Simulation summary

Task: estimate the PBE result for CdZnSeS (Pmm2) (biaxial ε∥ = -3%, (001) plane) (remark: doubtful).
Answer: static dielectric constant κ 11

Task: estimate the PBEsol result for Ca3AsSb (Pm-3m) (ε_[110] = -2.4%, uniaxial).
Answer: ΔE vs. the undeformed cell 3.044 meV atom⁻¹ and applied uniaxial stress (σ > 0 for tension) -1.248 GPa

Task: estimate the LDA result for SnSi3C4 (R3m) (remark: doubtful: it includes the strain energy of another functional's geometry).
Answer: ΔEf 0.9 eV per atom

Task: estimate the PET-OMAD-S (machine-learned potential) result for RbInS2 (I-42d).
Answer: ΔEf -0.9 eV per atom

Q: What does mBJ give for kutnahorite (CaMnC2O6) (remark: doubtful)?
A: The mh* (harmonic average over directions) is 5.545 m₀.

Q: What does PBE+U give for Ba2CrP2O9 (P2_1/m)?
A: The volume is 15 Å³ per atom.

Task: estimate the PBEsol result for Ga2Al3P2As3 (Cm).
Answer: cell length a 13.10 angstrom, b lattice parameter 3.949 angstrom, lattice constant c 9.676 angstrom, density ρ 3.866 g cm⁻³, avg. NN distance rNN 2.392 angstrom and β (conventional cell) 119.5 °

Q: What does HSE06@PBE give for Cs2LiBiBr6 (Fm-3m)?
A: The calculated lowest direct band-gap energy E_dir is 4.121 eV.

Task: estimate the PET-OMAD-S (machine-learned potential) result for rock-salt PbSe (Fm-3m) (remark: without LO-TO splitting).
Answer: maximum zone-center phonon frequency (no LO-TO splitting) 50 1/cm
In the lab, it shows a zone-centre TO phonon of 44 cm⁻¹ (300 K).

Task: estimate the HSE06 result for MnCl2 (C2/m) (biaxial ε∥ = -1.2%, (001) plane).
Answer: largest local magnetic moment (spin contribution) 4.496 Bohr magnetons

Q: What does HSE03 give for SbBN2 (Amm2)?
A: The calculated band gap is 0.0 eV.

Q: What does PBEsol give for NaLi5P2 (P3m1) (biaxial ε∥ = -1%, (0001) plane)?
A: The cell length a is 4.232 angstrom, the lattice constant c is 8.059 angstrom, the density ρ is 1.590 g cm⁻³, the avg. NN distance rNN is 2.501 angstrom, the minimum distance from Na to its nearest neighbors is 2.700 angstrom and the maximum first-shell bond length around sodium is 2.938 angstrom.

Task: estimate the r2SCAN result for MnTiO3-II (2.5 GPa).
Answer: largest local magnetic moment (spin contribution) 4.440 Bohr magnetons
Measurements on MnTiO3 (R3c) at ambient pressure find an ordered moment of 3.9 μB (for Mn, 2 K, neutron diffraction).

Task: estimate the PBEsol result for Si2CGe (Cm) (biaxial ε∥ = -1%, (001) plane).
Answer: volume 15 Å³ per atom

Task: estimate the LDA result for FePtNi6 (Fm-3m).
Answer: density of states N(E) averaged over approximately EF ± 0.2 eV 1.170 states/eV per atom, spin polarisation in the vicinity of the Fermi level -66.08 % and largest local magnetic moment (spin contribution) 2.866 Bohr magnetons

Q: What does rigid-ion Morse (force field) give for Ba2SrZr3O9 (Amm2) (remark: doubtful; without LO-TO splitting)?
A: The maximum zone-center phonon frequency (no LO-TO splitting) is 892 1/cm.

Task: estimate the LDA result for alpha-Sn (Fd-3m).
Answer: density of states N(E) averaged over approximately EF ± 0.2 eV 0.107 states/eV per atom

Task: estimate the PBEsol result for anatase TiO2 (I4_1/amd) (biaxial ε∥ = +3%, (001) plane).
Answer: ⟨ε∞⟩ 6.810, long-wavelength refractive index n∞ averaged over polarisation directions 2.610 and refractive index difference ne − no -0.079
Experimentally, unstrained TiO2 (anatase, I41/amd) has an electronic permittivity of 6.25 (single crystal, from square of refractive index), a refractive index of 2.6 (at 589 nm, single listed index) and a size of the birefringence of 0.073 (at 589 nm, uniaxial negative).

Q: What does PBEsol give for Zr6CoAl2 (P-62m)?
A: The cell length a is 7.852 angstrom, the lattice constant c is 3.285 angstrom, the density ρ is 6.252 g cm⁻³, the avg. NN distance rNN is 2.751 angstrom, the minimum distance from Zr to its nearest neighbors is 2.558 angstrom and the maximum first-shell bond length around zirconium is 3.285 angstrom.
In the lab, Zr6CoAl2 (P-62m) shows a = 7.93, c = 3.31 Å (β1-K2UF6 type, X-ray powder diffraction) and a density of 6.08 g/cm³ (β1-K2UF6 type, X-ray density, X-ray powder diffraction).

Q: What does LAK give for In2GaAl3N6 (Cm) (remark: doubtful)?
A: The mh* (harmonic average over directions) is 1.181 m₀.

Task: estimate the MACE-MPA-0 (machine-learned potential) result for Ba3SrTa2O9 (P-3m1) (-4.5% biaxial strain in the (0001) plane, other dimensions held).
Answer: ΔE vs. the undeformed cell 61.22 meV atom⁻¹ and avg. in-plane stress (+ = tension) -15.11 GPa

Q: What does PBE give for Na2PtH4 (I4/mmm) (-3% biaxial strain in the (100) plane)?
A: The me* is 0.52 m₀.

Task: estimate the rigid-ion Morse (force field) result for SnSiGe2O8 (P2/m) (sheared by +3.38% between the [001] and [010] axes).
Answer: ΔE vs. the undeformed cell 4.812 meV atom⁻¹ and tangential stress 4.696 GPa

Q: What does SCAN give for rutile MoO2 (P42/mnm) (remark: doubtful: it includes the strain energy of another functional's geometry)?
A: The ΔEf is -2.1 eV per atom.
In the lab, MoO2 (P42/mnm) shows a formation enthalpy of -130 kcal/mol (tetragonal, TiO2 type, 298 K).